DFT results

Task: estimate the DFT-PBEsol result for tricalcium tungstate in R-3, No. 148.
Answer: atomic volume 14 Å³ per atom
In experiments on Ca3WO6 (P21/c), the volume is 12.91 Å³/atom (diffraction).

Task: estimate the PET-OMAD-S (machine-learned potential) result for ordered Cd0.2Zn0.8S in I-4m2, No. 119 (remark: without LO-TO splitting).
Answer: ω_max(Γ) 328 cm⁻¹

Task: estimate the DFT-PBE result for ordered GaAs0.8Sb0.2 in R3m, No. 160 (-3% isotropic strain within the (10-10) plane).
Answer: atomic volume 24 Å³ per atom

Task: estimate the DFT-r2SCAN result for sigma-phase Ta2Al (external pressure of 7.5 GPa).
Answer: atomic volume 16 Å³ per atom

Q: What does revPBE give for NaLiAl2O4 in C2/m, No. 12 (sheared by +1.2% between the [001] and [010] axes)?
A: The calculated lowest direct bandgap is 5.820 eV.

Q: What does AM05 give for CoCuGeSi in Pmc21, No. 26 (uniaxial strain ∥ [010]: -2.4%)?
A: The calculated E_gap is 0.0 eV.

Q: What does MACE-MPA-0 (machine-learned potential) give for zirconium diselenide in P42/nmc, No. 137?
A: The heat of formation is -1.1 eV/atom.

Task: estimate the PBE+D3 result for NaSb in P63/mmc, No. 194 (atoms initially in the NiAs-type arrangement).
Answer: density of states N(E) averaged over approximately EF ± 0.2 eV 0.511 states/eV per atom

Task: estimate the DFT-PBEsol result for LiNbO2 in P63/mmc (+2% biaxial strain in the (11-20) plane, other dimensions held) (remark: without LO-TO splitting).
Answer: ω_max(Γ) 683 cm⁻¹

Q: What does SevenNet-l3i5 (machine-learned potential) give for In4SbBi3 in Amm2, No. 38 ([010] axis strained by +1.6%, remaining dimensions unchanged)?
A: The strain energy per atom is 0.987 meV per atom and the σ_uniaxial (tensile > 0) is 0.625 GPa.

Q: What does DFT-PBE give for a 2D form of molybdenum disulphide?
A: The mean 2D Young's modulus is 124.0 N/m.

Q: What does DFT-r2SCAN give for CaCoCO4 in Ccc2, No. 37?
A: The largest local spin magnetic moment μ_spin is 2.510 μB.

Q: What does rigid-ion Morse (force field) give for 3R-ScCuO2?
A: The atomic volume is 13 Å³ per atom.
Experimentally, it has a volume of 12.75 Å³/atom (diffraction).

Task: estimate the DFT-r2SCAN result for SnGeSi in P3m1 (+1.2% uniaxial strain along [0001]).
Answer: density of states N(E) averaged over approximately EF ± 0.2 eV 0.020 states/eV per atom, strain energy per atom 1.422 meV per atom and σ_uniaxial (tensile > 0) 1.559 GPa

Task: estimate the PET-MAD-S 1.6 (machine-learned potential) result for ordered CGe0.6Si0.4 in Cm, No. 8.
Answer: heat of formation 0.3 eV/atom

Task: estimate the DFT-PBEsol result for TaVCN in P3m1 (+4.5% biaxial strain in the (10-10) plane).
Answer: atomic volume 11 Å³ per atom

Q: What does LAK give for B20 RuGe?
A: The calculated E_gap is 0.3 eV.
Experiment gives it a band gap of 0.15 eV (B20 cubic, ceramic, electrical resistivity).

Task: estimate the DFT-PBE result for K3BiNb2O9 in P4mm (+2.4% biaxial strain in the (001) plane).
Answer: a-axis lattice constant 4.200 Å, cell parameter along the c axis 12.27 Å, D_calc 5.033 g/cc, mean distance to the closest neighbouring atom 2.209 Å, d_min(Nb–first shell) 1.927 Å and longest center-to-vertex distance in the Nb coordination polyhedron 2.100 Å

Task: estimate the vdW-DF2 result for beta-tin nitride (initial space group P63/m) (remark: doubtful: the gap is so narrow that the bands may be crossed or inverted).
Answer: calculated lowest direct bandgap 0.121 eV
In experiments on Sn3N4 (Fd-3m), the band gap is 1.6 eV (powder, soft X-ray absorption and emission spectroscopy).

Task: estimate the DFT (LDA) result for ordered CoGe0.25Si0.75 in R3, No. 146 (remark: doubtful: it includes the strain energy of another functional's geometry).
Answer: heat of formation -0.6 eV/atom

Q: What does PET-OMat-S (machine-learned potential) give for HfGeN2 in C2/m?
A: The incompressibility is 124 GPa.

Q: What does HSEsol give for HfGe2SiO8 in Cmm2?
A: The calculated lowest direct bandgap is 4.408 eV.

Q: What does GW (G0W0@PBE) give for ordered Cd0.5Zn0.5S in P-4m2, No. 115 (cell parameters taken from CdZnSe2)?
A: The calculated lowest direct bandgap is 1.856 eV.

Q: What does DFT-PBE give for WMo2ReS8 in P3m1, No. 156?
A: The density of states N(E) averaged over approximately EF ± 0.4 eV is 0.255 states/eV per atom, the spin polarization near EF is 8.41 % and the largest local spin magnetic moment μ_spin is 0.188 μB.

Q: What does LAK give for NaAgSc2Te2Se2 in P4/mmm, No. 123?
A: The calculated E_gap is 0.0 eV.

Q: What does DFT-PBEsol give for ordered GaSb0.75P0.25 in P-43m, No. 215?
A: The D_calc is 5.343 g/cc, the mean distance to the closest neighbouring atom is 2.502 Å, the a-axis lattice constant is 5.942 Å and the average Ga-site bond length (4 nearest neighbors) is 2.576 Å.

Task: estimate the PET-OMat-S (machine-learned potential) result for rock-salt cadmium telluride (remark: without LO-TO splitting).
Answer: ω_max(Γ) 65 cm⁻¹
Experiment gives CdTe (F-43m) a highest zone-centre phonon of 141 cm⁻¹ (Raman scattering).

Task: estimate the HSE06@PBE result for ordered W0.25Mo0.75Se2 in Pmm2, No. 25 (uniaxial strain ∥ [100]: +2.25%).
Answer: calculated E_gap 1.3 eV

Task: estimate the DFT-PBE result for ZnO in P42/mnm (+0.5% biaxial strain in the (001) plane) (remark: doubtful).
Answer: average high-frequency dielectric constant 5.234 and n_avg (long-wavelength limit, mean over directions) 2.288
Measurements on unstrained ZnO (wurtzite, P63mc) find an electronic permittivity of 3.7 (298 K) and a refractive index of 2.029 (300 K, one of two principal indices).

Q: What does DFT-PBE give for Sr2CoWS6 in Fm-3m, No. 225 (external pressure of 2 GPa)?
A: The net magnetic moment μ is 0.1 μB per atom.

Q: What does DFT-PBEsol give for A15 trivanadium silicide in Pm-3n, No. 223?
A: The atomic volume is 13 Å³ per atom.
Experimentally, it has a volume of 13.24 Å³/atom (diffraction).

Q: What does MACE-MPA-0 (machine-learned potential) give for barium carbonate in R3m, No. 160?
A: The heat of formation is -2.4 eV/atom.
Experiment gives BaCO3 (Pnma) a formation enthalpy of -1218.8 kJ/mol (298 K).